Simulation summary

Task: estimate the DD-r2SCANH with spin-orbit coupling result for KLaF4 [I41/amd].
Answer: calculated bandgap energy 12.44 eV

Q: What does DFT-PBE give for NiMnTe [F-43m, no. 216]?
A: The calculated bandgap energy is 0.00 eV.

Q: What does DFT (r2SCAN) give for NaCaAsO4 [Pnma, no. 62]?
A: The calculated bandgap energy is 4.52 eV.

Q: What does hybrid DFT (HSE06) give for cesium perchlorate [I41/amd, no. 141]?
A: The calculated bandgap energy is 7.61 eV.

Q: What does r2SCAN+rVV10 give for K2AgBS3 [P-1, no. 2]?
A: The calculated bandgap energy is 2.55 eV.

Task: estimate the hybrid DFT (HSE06) result for iodine dioxide [P21/c, no. 14].
Answer: calculated bandgap energy 2.53 eV

Task: estimate the hybrid DFT (HSE06) result for cesium tin chloride [R3m, no. 160].
Answer: calculated bandgap energy 1.70 eV
In the lab, CsSnCl3 (Pm-3m) shows an optical gap of 2.83 eV (at room temperature, by diffuse reflectance, on a powder).

Task: estimate the r2SCAN+rVV10 result for Sc2Al2CO4 [R3m, no. 160].
Answer: calculated bandgap energy 1.05 eV

Q: What does hybrid DFT (HSE06) give for Y4Mg2Se3S5 [R3m, no. 160]?
A: The calculated bandgap energy is 2.48 eV.

Q: What does DFT (r2SCAN) give for Mg3Hf2Nb2S8 [Cm, no. 8]?
A: The calculated bandgap energy is 0.42 eV.

Q: What does DFT-PBE give for Hf2Cr3Fe [R-3m, no. 166] (spin-restricted)?
A: The calculated bandgap energy is 0.00 eV.

Task: estimate the r2SCAN+rVV10 result for LiCuO2 [Fd-3m].
Answer: calculated bandgap energy 0.80 eV

Q: What does rev-vdW-DF2 give for RbHSO3 [R3m, no. 160]?
A: The calculated bandgap energy is 5.81 eV.

Q: What does DFT (r2SCAN) give for Fe2Co4B3 [I4/mcm, no. 140]?
A: The calculated bandgap energy is 0.00 eV.

Q: What does DFT (r2SCAN) give for AgCo3CrSe5 [Pm, no. 6]?
A: The calculated bandgap energy is 0.11 eV.

Task: estimate the hybrid DFT (HSE06) result for Cs5Au3O2 [Pbam, no. 55].
Answer: calculated bandgap energy 1.82 eV

Task: estimate the hybrid DFT (HSE06) result for CaIn2As2 [P63/mmc, no. 194].
Answer: calculated bandgap energy 0.57 eV

Q: What does GW (G₀W₀@HSE06) give for BaBiF6 [C2] (start: HSE06)?
A: The calculated bandgap energy is 4.10 eV.

Task: estimate the hybrid DFT (HSE06) result for Na3Tl5S8 [P422, no. 89].
Answer: calculated bandgap energy 2.12 eV

Task: estimate the hybrid DFT (HSE06) result for KAcS2 [R-3m].
Answer: calculated bandgap energy 3.81 eV

Q: What does DFT (r2SCAN) give for Li2HgSn [F-43m, no. 216]?
A: The calculated bandgap energy is 0.00 eV.

Task: estimate the DFT (r2SCAN) result for CsNaCrO4 [P3, no. 143].
Answer: calculated bandgap energy 3.31 eV

Task: estimate the r2SCAN+U result for K2Mo4O11 [Cc, no. 9].
Answer: calculated bandgap energy 0.67 eV

Q: What does hybrid DFT (HSE06) give for Cu2GaAlS4 [P-42c]?
A: The calculated bandgap energy is 2.20 eV.

Q: What does DFT-PBE give for Li5AlSi2 [P-4m2, no. 115]?
A: The calculated bandgap energy is 0.11 eV.

Q: What does r2SCAN+rVV10 give for KFeSb [P4/nmm, no. 129]?
A: The calculated bandgap energy is 0.60 eV.

Q: What does DFT (r2SCAN) give for Th7Rh3 [P63mc, no. 186]?
A: The calculated bandgap energy is 0.00 eV.
As measured, it has a band gap of 0 eV (D10_2, a metal, no gap).

Q: What does hybrid DFT (HSE06) give for CsAgTe [Cmcm, no. 63]?
A: The calculated bandgap energy is 2.47 eV.

Task: estimate the DFT (r2SCAN) result for SrAg4In4 [P4/nbm, no. 125].
Answer: calculated bandgap energy 0.00 eV

Q: What does hybrid DFT (HSE06) give for SrCuScSe3 [Cmcm]?
A: The calculated bandgap energy is 1.53 eV.

Task: estimate the GW (G₀W₀@HSE06) result for cubic Li3Bi [Fm-3m] (start: HSE06).
Answer: calculated bandgap energy 1.22 eV
Experiment gives it a band gap of 0.7 eV (thermal gap).

Task: estimate the hybrid DFT (HSE06) result for RbCo2TeO6 [Ama2].
Answer: calculated bandgap energy 3.71 eV